DFT results

Task: estimate the r2SCAN result for the (110) surface plane of tetragonal bismuth gallium selenide (BiGa₂Se₄) [P4/nnc, No. 126].
Answer: γ_surf 0.28 J/m2

Q: What does a search for surface states (r2SCAN+rVV10) give for cubic ordered AlSb₀.₂₅As₀.₇₅ [P4̄3m, No. 215]?
A: The theoretical extent of unoccupied surface states into the band gap is 0.01 eV, the theoretical extension of filled surface states into the gap from the valence band edge is 0.00 eV and the theoretical total extent of surface states into the band gap is 0.01 eV.

Task: estimate the r2SCAN result for orthorhombic Nd₃Mg₄Ga₄ intermetallic [Immm, No. 71].
Answer: mass density 5.30 g/cc, formation energy with respect to competing phases 8 meV/atom and density of states at the Fermi energy 0.28 per eV per atom

Task: estimate the G0W0@r2SCAN result for pyrochlore Lu₂Ti₂O₇.
Answer: theoretical Eg^G₀W₀ 4.57 eV

Task: estimate the r2SCAN result for the (121) surface plane of orthorhombic magnesium fluoride (MgF₂) [Pbca, No. 61].
Answer: γ_surf 0.67 J/m2

Task: estimate the r2SCAN result for the (001) surface of ZnNiGeO4 [P4122].
Answer: ionization potential (IP) 5.51 eV

Q: What does HSE06 give for monoclinic SO₃ [P2₁/c, No. 14]?
A: The theoretical VBM–CBM gap is 7.49 eV.

Q: What does r2SCAN give for the (010) surface plane of orthorhombic Mn₃Ru intermetallic [Cmcm, No. 63]?
A: The work function Φ is 4.36 eV.

Q: What does r2SCAN give for the (101̄) surface plane of monoclinic barium neptunium niobium oxide (Ba₂NpNbO₆) [C2/m, No. 12]?
A: The γ_surf is 0.99 J/m2.

Task: estimate the r2SCAN result for La8Si8CO28 [P1] (no spin).
Answer: ΔHf -3.31 eV per atom

Task: estimate the r2SCAN+rVV10 result for the (110) surface plane of monoclinic potassium tin selenide (K₂Sn₂Se₅) [C2/c, No. 15].
Answer: γ_surf 0.26 J/m2

Q: What does r2SCAN give for shandite-type Pd₃Pb₂S₂ (remark: on (0001))?
A: The zero-charge potential computed with the r²SCAN functional is -0.32 V and the Cdl (r2SCAN) is 14.7 μF/cm².

Q: What does r2SCAN give for Cr2B3 [Cmcm]?
A: The V/N is 8.1 Å³ per atom.
Experiment gives it a volume of 8.10 Å³/atom (diffraction).

Q: What does r2SCAN give for tetragonal FeIr₄ intermetallic [I4/m, No. 87]?
A: The root-mean-square band velocity at EF is 3.15 10⁵ m/s, the plasma frequency along the a axis is 3.59 eV, the plasma frequency for light polarized along b is 3.59 eV and the c-axis plasma energy ħω_p is 3.85 eV.

Q: What does r2SCAN+rVV10 give for monoclinic magnesium indium fluoride (MgInF₅) [C2/c, No. 15]?
A: The net magnetization is 0.00 μB per atom.

Q: What does HSE06+D3 give for perovskite LaWN₃?
A: The theoretical VBM–CBM gap is 1.92 eV.
In experiments on LaWN3 (R3c), the band gap is 1.2 eV (powder).

Task: estimate the r2SCAN result for triclinic strontium cobalt oxide (Sr₁₈Co₁₂O₃₅) [P1, No. 1].
Answer: bulk modulus B0 100 GPa

Task: estimate the r2SCAN result for cubic CaYAl₄ intermetallic [F4̄3m, No. 216].
Answer: mass density 3.18 g/cc, formation energy with respect to competing phases 17 meV/atom, cohesive energy per atom 3.88 eV per atom and density of states at the Fermi energy 0.51 per eV per atom

Q: What does r2SCAN+U give for the (101) surface plane of orthorhombic VO(SO₄)?
A: The γ_surf is 0.43 J/m2.

Task: estimate the r2SCAN result for La4Pd3Zn [Pmm2].
Answer: bulk modulus B0 61 GPa

Q: What does r2SCAN+U give for Magnéli phase V₉O₁₇?
A: The mass density is 4.65 g/cc and the formation energy with respect to competing phases is 2 meV/atom.

Task: estimate the r2SCAN+rVV10 result for tetragonal strontium cobalt germanide (SrCoGe₃) [I4mm, No. 107].
Answer: bulk modulus B0 91 GPa

Q: What does HSE06 give for monoclinic strontium cadmium vanadium oxide (Sr₁₁CdV₂₄O₇₂) [Pm, No. 6]?
A: The theoretical Eg^SOC is 4.24 eV.

Q: What does the study of a defect (r2SCAN, against HSE06's band edges) give for the Cuᵢ defect in orthorhombic aluminum tin oxide (Al₂SnO₅) [Cmcm, No. 63]?
A: The defect formation energy (DFE) with EF at the center of the band gap, under defect-favoring growth conditions is 1.30 eV and the E_f(Cu_i) at EF = E_VBM + Eg/2 with μ_Cu at its elemental value is 1.30 eV.